α-MnTe: calculated and measured properties

Debye temperature
- lab: 160 K (hexagonal)
- calculated, r2SCAN+rVV10: 238 K
- calculated, r2SCAN meta-GGA: 230 K

Longitudinal speed of sound
- lab: 3.32 km/s (hexagonal, 306 K, in 40 kOe magnetic field)
- calculated, r2SCAN+rVV10: 3.82 km/s
- calculated, r2SCAN meta-GGA: 3.76 km/s

Bulk modulus
- lab: 54 GPa
- calculated, r2SCAN+rVV10: 56 GPa
- calculated, r2SCAN+U: 54 GPa
- calculated, r2SCAN meta-GGA: 54 GPa

Band gap
- lab: 1.3 eV (NiAs type, bulk crystal)
- lab: 1.27 eV (NiAs type)
- lab: 1.25 eV (optical gap, hexagonal, 300 K, optical absorption and reflection)
- calculated, r2SCAN meta-GGA: 0.83 eV
- calculated, GW (G₀W₀@r2SCAN): 1.25 eV
- calculated, DFT-LDA: 0.00 eV
- calculated, r2SCAN+U: 1.09 eV
- calculated, HSE06 hybrid DFT: 1.34 eV
- calculated, SCAN: 0.56 eV
- calculated, PBEsol with ACBN0's U's: 1.24 eV
- calculated, HSE06+D3: 1.27 eV
- calculated, MS2: 0.40 eV
- calculated, DFT (PBE): 0.00 eV
- calculated, r2SCAN+rVV10: 0.74 eV
- calculated, revPBE: 0.00 eV
- calculated, RPBE: 0.21 eV

Lattice constant a
- lab: 4.12 Å (NiAs type)
- lab: 4.132 Å (NiAs type)
- lab: 4.143 Å (α, NiAs type, 293 K)
- lab: 4.13 Å (NiAs type)
- calculated, DFT (PBE): 4.1 Å

Néel temperature
- lab: 307 K (NiAs (B8_1) type, from susceptibility maximum, resistivity and specific heat anomalies)
- lab: 310 K (susceptibility maximum)
- lab: 306.8 K (by neutron diffraction, on a single crystal)
- calculated, r2SCAN linear response, Monte Carlo: 388 K
- calculated, r2SCAN meta-GGA: 358 K